Simulation summary

ordered Mg0.5Zn0.5O (P4/mmm, tetragonal)
functional: hybrid DFT (HSE06)
calculated lowest direct bandgap: 4.537 eV
lab value: Mg0.5Zn0.5O (alloy, P63mc): band gap 4.5 eV (film)

Ga3BN3As (P3m1, trigonal)
functional: MACE-MPA-0 (machine-learned potential)
frequency of the lowest Γ-point optical mode (negative values denote imaginary frequencies): 48.28 cm⁻¹

AgHSe (Aem2, orthorhombic), +3% equibiaxial strain in (100)
functional: r2SCAN+D3(BJ)
strain energy: 2.645 meV atom⁻¹
mean in-plane stress σ∥ (positive = tensile): 0.643 GPa

MgCdZnS3 (R3m, rhombohedral), uniaxial strain ∥ [11-20]: -1%
functional: HSE12s
calculated lowest direct bandgap: 2.947 eV